DFT results

trigonal PbMgSnS3 (P3m1, No. 156)
functional: PBEsol
remark: without LO-TO splitting
top optical phonon: 275 cm⁻¹

SiBr4 (I-42m), at 1 GPa
functional: HSE06+D3
remark: without LO-TO splitting
top optical phonon: 483 cm⁻¹

orthorhombic TaWRu (Amm2, No. 38)
functional: SevenNet-0 (machine-learned potential)
remark: without LO-TO splitting
top optical phonon: 190 cm⁻¹

hexagonal Zr2CdZn6 (P6/mmm, No. 191)
functional: SG4
remark: without LO-TO splitting
top optical phonon: 227 cm⁻¹

monoclinic RbK2NaBr4 (P2/m, No. 10), ε_biax = +3% in the (001) plane, all other strains zero
functional: r2SCAN+D3(BJ)-ATM
remark: without LO-TO splitting
top optical phonon: 140 cm⁻¹

cubic ZrSiO4 (F-43m, No. 216)
functional: PBEsol
remark: without LO-TO splitting
top optical phonon: 1049 cm⁻¹
measured: ZrSiO4 (zircon, tetragonal, I41/amd): highest zone-centre phonon 1008 cm⁻¹ (Raman spectroscopy)

cubic Pd7Te (Fm-3m, No. 225)
functional: GFN1-xTB (tight binding)
remark: without LO-TO splitting
top optical phonon: 218 cm⁻¹

hexagonal Ti6AgSn (P-6m2, No. 187)
functional: PBEsol
remark: without LO-TO splitting
top optical phonon: 265 cm⁻¹

corundum-type In2S3, [0001]–[1-100] shear strain: +3%
functional: r2SCAN
remark: without LO-TO splitting
top optical phonon: 349 cm⁻¹
measured: unstrained In2S3 (tetragonal defect spinel, I41/amd): highest zone-centre phonon 367 cm⁻¹ (Raman scattering)

tetragonal Pb3GeO4 (I4mm, No. 107)
functional: HSE06
remark: without LO-TO splitting
top optical phonon: 528 cm⁻¹

tetragonal BaCaIr2N2 (P-4m2, No. 115)
functional: PET-MAD-S 1.6 (machine-learned potential)
remark: without LO-TO splitting
top optical phonon: 800 cm⁻¹

V2ZrN (Cmmm)
functional: HISS
remark: doubtful: the k-mesh, or the interpolation on it, may be too coarse; without LO-TO splitting
top optical phonon: 649 cm⁻¹

rhombohedral ordered Mg0.8Zn0.2Se (R-3m, No. 166)
functional: MACE-MPA-0 (machine-learned potential)
remark: without LO-TO splitting
top optical phonon: 321 cm⁻¹

orthorhombic LuO3 (Cmcm, No. 63), ε_biax = +2% in the (001) plane, all other strains zero
functional: r2SCAN
remark: without LO-TO splitting
top optical phonon: 1179 cm⁻¹

orthorhombic Pd3MgO6 (Cmmm, No. 65)
functional: r2SCAN
remark: without LO-TO splitting
top optical phonon: 729 cm⁻¹

cubic H (Pa-3, No. 205), pressure: 2 GPa
functional: vdW-DF
remark: without LO-TO splitting
top optical phonon: 4367 cm⁻¹
measured: H2 (P63/mmc) at ambient pressure: highest zone-centre phonon 4150 cm⁻¹ (coherent Raman spectroscopy of the Q1(0) vibron)